DFT results

| Compound | Symmetry | System | Theory | Remark | Result | observed |
|---|---|---|---|---|---|---|
| Ba2FeNbO6 | P4/mmm | - | r2SCAN | not the ground state | unit cell dimension a 4.033 Å; lattice parameter c 8.268 Å; density ρ 6.412 g/cm³; average nearest-neighbor distance 2.150 Å; minimum first-shell distance around Nb 1.959 Å; maximum first-shell Nb–neighbour separation r_max 2.017 Å | - |
| GdPt2Si2 | P4/nmm | - | PBE+U | - | unit cell dimension a 4.235 Å; lattice parameter c 9.839 Å | a = 4.183, c = 9.813 Å (diffraction) |
| SrPbHfTiO6 | Pm | at 6 GPa | r2SCAN | - | unit cell dimension a 4.001 Å; b-axis lattice constant 3.976 Å; lattice parameter c 7.996 Å; density ρ 8.055 g/cm³; average nearest-neighbor distance 2.056 Å; average distance from the Sr site to its 4 nearest neighbors 2.656 Å | - |
| MoAs | I41md | +1% biaxial strain parallel to (001) | PBEsol | - | unit cell dimension a 3.360 Å; lattice parameter c 11.37 Å; density ρ 8.841 g/cm³; average nearest-neighbor distance 2.548 Å; minimum first-shell distance around Mo 2.548 Å; maximum first-shell Mo–neighbour separation r_max 2.552 Å | - |
| PbHg3SeTe3 | P4/mmm | - | PBEsol | - | unit cell dimension a 6.096 Å; lattice parameter c 5.939 Å; density ρ 9.559 g/cm³; average nearest-neighbor distance 2.970 Å; minimum first-shell distance around Se 2.970 Å; maximum first-shell Se–neighbour separation r_max 3.048 Å | - |
| Al4O5 | Cmcm | at 7.5 GPa | PBEsol | - | unit cell dimension a 2.965 Å; b-axis lattice constant 9.931 Å; lattice parameter c 11.94 Å; density ρ 3.550 g/cm³; average nearest-neighbor distance 1.807 Å; minimum first-shell distance around Al 1.747 Å | - |
| Hf3ZrNb2N6 | P3m1 | +1.2% biaxial strain parallel to (0001) | r2SCAN | - | unit cell dimension a 3.214 Å; lattice parameter c 15.42 Å; density ρ 10.80 g/cm³; average nearest-neighbor distance 2.238 Å; minimum first-shell distance around Hf 2.211 Å; maximum first-shell Hf–neighbour separation r_max 2.288 Å | - |
| Pb2STe | R-3m | - | PBEsol | - | unit cell dimension a 4.362 Å; lattice parameter c 21.34 Å; density ρ 8.133 g/cm³; average nearest-neighbor distance 3.033 Å | - |
| GaAlN2 | Pmn21 | +1.5% biaxial strain parallel to (100) | PBEsol | - | unit cell dimension a 3.119 Å; b-axis lattice constant 5.531 Å; lattice parameter c 5.169 Å; density ρ 4.645 g/cm³; average nearest-neighbor distance 1.915 Å; minimum first-shell distance around N 1.903 Å | - |
| Zr3SnO8 | R-3 | - | PBEsol | - | unit cell dimension a 7.241 Å; lattice parameter c 9.109 Å; density ρ 6.268 g/cm³; average nearest-neighbor distance 2.084 Å | - |
| AgCuAl3 | P3m1 | - | PBEsol | - | unit cell dimension a 4.229 Å; lattice parameter c 15.50 Å; density ρ 5.237 g/cm³; average nearest-neighbor distance 2.501 Å; minimum first-shell distance around Al 2.430 Å; maximum first-shell Al–neighbour separation r_max 3.228 Å | - |
| Cu2InAlO4 | R-3m | ε_[0001] = +1%, uniaxial | PBEsol | - | unit cell dimension a 3.050 Å; lattice parameter c 34.91 Å; density ρ 5.899 g/cm³; average nearest-neighbor distance 1.901 Å; minimum first-shell distance around Cu 1.846 Å; maximum first-shell Cu–neighbour separation r_max 1.855 Å | - |
| ThTi2O6 | C2/c | - | r2SCAN | - | unit cell dimension a 10.82 Å; b-axis lattice constant 8.593 Å; lattice parameter c 5.199 Å; density ρ 6.427 g/cm³; average nearest-neighbor distance 1.958 Å; β (conventional cell) 115.1 ° | a = 10.799, b = 8.57, c = 5.192 Å (single crystal, single-crystal XRD, on the paper's own axes), density = 6.462 g/cm³ (α, single crystal, from lattice constants, X-ray) |
| Li3N | P6/mmm | +1% biaxial strain in the (0001) plane | PBE | - | unit cell dimension a 3.671 Å; lattice parameter c 3.861 Å; density ρ 1.284 g/cm³; average nearest-neighbor distance 2.025 Å; minimum first-shell distance around Li 1.930 Å; maximum first-shell Li–neighbour separation r_max 2.119 Å | unstrained Li3N (P6/mmm): a = 3.648, c = 3.875 Å (293 K, powder X-ray diffraction), density = 1.28 g/cm³ |
| Cu6SnSi | Pmm2 | +2.4% uniaxial strain along [010] | PBEsol | - | unit cell dimension a 4.107 Å; b-axis lattice constant 5.603 Å; lattice parameter c 4.462 Å; density ρ 8.538 g/cm³; average nearest-neighbor distance 2.534 Å; minimum first-shell distance around Cu 2.505 Å | - |
| InCu7O4 | P2/m | - | PBEsol | - | unit cell dimension a 4.291 Å; b-axis lattice constant 5.761 Å; density ρ 6.241 g/cm³; average nearest-neighbor distance 1.889 Å; β (conventional cell) 100.7 °; minimum first-shell distance around Cu 1.829 Å | - |
| Zn3Ga | Immm | -1% biaxial strain in the (001) plane | PBE | - | unit cell dimension a 2.584 Å; b-axis lattice constant 4.935 Å; lattice parameter c 10.28 Å; density ρ 6.735 g/cm³; average nearest-neighbor distance 2.584 Å; minimum first-shell distance around Ga 2.584 Å | - |
| Pb2ZrTiO6 | Amm2 | +1% uniaxial strain along [100] | PBEsol | - | unit cell dimension a 4.056 Å; b-axis lattice constant 7.991 Å; lattice parameter c 8.331 Å; density ρ 7.988 g/cm³; average nearest-neighbor distance 2.037 Å; minimum first-shell distance around Pb 2.433 Å | - |
| In7As6Sb | R3m | - | PBEsol | - | unit cell dimension a 4.349 Å; lattice parameter c 74.59 Å; density ρ 5.607 g/cm³; average nearest-neighbor distance 2.645 Å | - |
| Sb2S3 | C2/m | ε_[100] = -1.5%, uniaxial | PBE+D3(BJ) | - | unit cell dimension a 13.80 Å; b-axis lattice constant 3.805 Å; lattice parameter c 9.082 Å; density ρ 4.757 g/cm³; average nearest-neighbor distance 2.513 Å; minimum first-shell distance around S 2.487 Å | unstrained Sb2S3 (orthorhombic, Pnma): density = 4.6 g/cm³ |
| CdZn5O6 | Cm | +2.4% biaxial strain parallel to (100) | LDA | - | unit cell dimension a 16.62 Å; b-axis lattice constant 3.302 Å; lattice parameter c 5.761 Å; density ρ 5.993 g/cm³; average nearest-neighbor distance 1.971 Å; minimum first-shell distance around O 1.925 Å | - |
| PtS2 | P-3m1 | - | PBE+D3(BJ) | - | unit cell dimension a 3.580 Å; lattice parameter c 4.664 Å; density ρ 8.316 g/cm³; average nearest-neighbor distance 2.392 Å; minimum first-shell distance around S 2.392 Å; maximum first-shell S–neighbour separation r_max 2.392 Å | a = 3.543, c = 5.039 Å (Cd(OH)2 type, 293 K, X-ray powder diffraction), density = 7.66 g/cm³ (298 K) |
| Al2TaNbN4O2 | P1 | -2% biaxial strain in the (001) plane | PBE | - | unit cell dimension a 5.342 Å; b-axis lattice constant 5.716 Å; lattice parameter c 5.927 Å; density ρ 4.259 g/cm³; average nearest-neighbor distance 1.829 Å; minimum first-shell distance around Al 1.765 Å | - |
| TlInNP | R3m | at 3 GPa | PBEsol | - | unit cell dimension a 3.793 Å; lattice parameter c 19.41 Å; density ρ 7.502 g/cm³; average nearest-neighbor distance 2.301 Å | - |